Computed values

Calculations on the (100) surface plane of potassium copper sulfide (KCuS) (space group Pnma) with r2SCAN meta-GGA yield an ionization potential (IP) of 3.16 eV. With r2SCAN meta-GGA, we obtain for Fe2MnSi (space group Ama2) a net magnetic moment μ of 1.86 μ_B/atom. In experiments on Fe2MnSi (L2_1, Fm-3m), the saturation moment per atom is 0.583 μB. With r²SCAN+U, we obtain for aluminum vanadium oxide (Al$_{3}$VO$_{6}$) (space group R32) a formation enthalpy of -3.15 eV atom⁻¹. With HSE06 hybrid DFT, we obtain for MgZnGaS$_{3}$Cl (space group P2/c) a volume per atom of 22.3 Å3/atom. Calculations on strontium tin oxide (Sr$_{2}$SnO$_{4}$) (space group Pbam) with HSE06 hybrid DFT yield a computed bandgap energy of 4.20 eV. In experiments on Sr2SnO4 (Cmce), the optical gap is 4.6 eV (roughly, at an unstated temperature, by optical absorption). With r2SCAN meta-GGA, we obtain for nickel gallium silicide (Ni$_{8}$GaSi$_{15}$) (space group F$\bar{4}$3m) a bulk modulus B of 163 GPa. Calculations on yttrium hafnium oxide (Y$_{2}$Hf$_{2}$O$_{7}$) (space group Ama2) with HSE06 hybrid DFT yield a computed E$_{g}$^dir of 5.57 eV, a density ρ of 7.60 g/cm^3 and an energy relative to competing phases of 36 meV/atom. With r2SCAN meta-GGA, we obtain for the Fe-Ni-Al compound Fe$_{5}$NiAl$_{4}$ (space group R3m) a density ρ of 6.11 g/cm^3, an energy relative to competing phases of 92 meV/atom, an atomization energy per atom of 4.47 eV atom⁻¹ and a DOS at E$_{F}$ of 0.58 per eV per atom. Calculations on hafnium tungsten molybdenum nitride (HfW$_{2}$Mo$_{9}$N$_{6}$) (space group Imm2) with r2SCAN meta-GGA yield a volume per atom of 12.2 Å3/atom. Calculations on CsCl-type LuIr with r2SCAN meta-GGA yield a spin polarization of the current (negative for minority spin) of 0.00 %, a lowest Drude plasma frequency in any crystal direction of 3.94 eV, a plasma frequency maximized over polarization directions of 3.94 eV, a ρλ product of 19.9 10⁻¹⁶ Ω m², a ρ$_{0λ}$ along the optimal transport axis of 19.9 10⁻¹⁶ Ω m² and a resistivity times electron mean free path along the axis where the product is largest of 19.9 10⁻¹⁶ Ω m². With r²SCAN+rVV10, we obtain for ZrSiSe (space group I4/mmm) a net magnetic moment μ of 0.00 μ_B/atom. With r2SCAN meta-GGA, we obtain for potassium zirconium selenide (KZr$_{6}$Se$_{8}$) (space group P$\bar{3}$) a formation enthalpy of -1.56 eV atom⁻¹. With r2SCAN meta-GGA, we obtain for Si$_{6}$O$_{11}$S$_{2}$ (space group C2) a density ρ of 2.21 g/cm^3 and an atomization energy per atom of 6.07 eV atom⁻¹. Calculations on the (001) surface of LiSi6N4 (space group P1) with r2SCAN meta-GGA (remark: may be polar) yield a surface energy of 1.69 J/m². Calculations on AlCrV2O6 (space group R3) with HSE06 hybrid DFT yield a computed E$_{g}$^dir of 2.59 eV and an energy relative to competing phases of 26 meV/atom. Calculations on yttrium silver gallium oxide (Y$_{16}$AgGa$_{15}$O$_{48}$) (space group P$\bar{1}$) with r²SCANh yield a volume per atom of 11.0 Å3/atom. With HSE06 hybrid DFT, we obtain for InGa$_{5}$O$_{3}$N$_{4}$ (space group P6$_{3}$/mmc) a net magnetic moment μ of 0.00 μ_B/atom. Calculations on copper aluminum oxide (Cu$_{7}$Al$_{2}$O$_{10}$) (space group C2/m) with DFT (PBEsol) (remark: the magnetic order is undecided) yield a highest magnetic moment on any atom of 0.36 μ_B, a saturation magnetisation μ_0M_s of 0.04 T, a magnitude of the spin polarisation of the Fermi-level density of states of 2 % and an energy change from FM to the most stable non-FM ordering of -3 meV per magnetic atom. With DFT-LDA, we obtain for the Mg-Cu compound Mg$_{3}$Cu$_{2}$ (space group P4$_{1}$32) a modulus of elasticity in shear of 35 GPa and a Young modulus of 90 GPa. With r2SCAN meta-GGA, we obtain for Ti$_{3}$Si$_{2}$B$_{2}$ (space group P$\bar{6}$m2) a density ρ of 4.23 g/cm^3, an atomization energy per atom of 5.87 eV atom⁻¹ and a DOS at E$_{F}$ of 0.324 per eV per atom. With r2SCAN meta-GGA, we obtain for the (110) surface plane of SnRh6U (space group No. 123) an electron work function of 3.99 eV. With r2SCAN meta-GGA, we obtain for magnesium selenide (MgSe$_{2}$) (space group Pnnm) a shallow-donor binding energy in the hydrogenic effective-mass approximation of 75.6 meV, a hydrogenic donor radius of 9.7 Å and an effective static dielectric constant seen by a point charge of 9.8. With r2SCAN meta-GGA, we obtain for Zr$_{7}$NbNi$_{4}$Pd$_{4}$Sn$_{8}$ (space group Imm2) a density ρ of 8.07 g/cm^3, an energy relative to competing phases of 24 meV/atom, an atomization energy per atom of 5.20 eV atom⁻¹ and a DOS at E$_{F}$ of 0.20 per eV per atom. Calculations on zinc indium chromium nitride (Zn$_{75}$In$_{4}$Cr$_{25}$N$_{104}$) (space group P1) (spin-unpolarized) with r2SCAN meta-GGA yield a computed bandgap energy of 0.82 eV.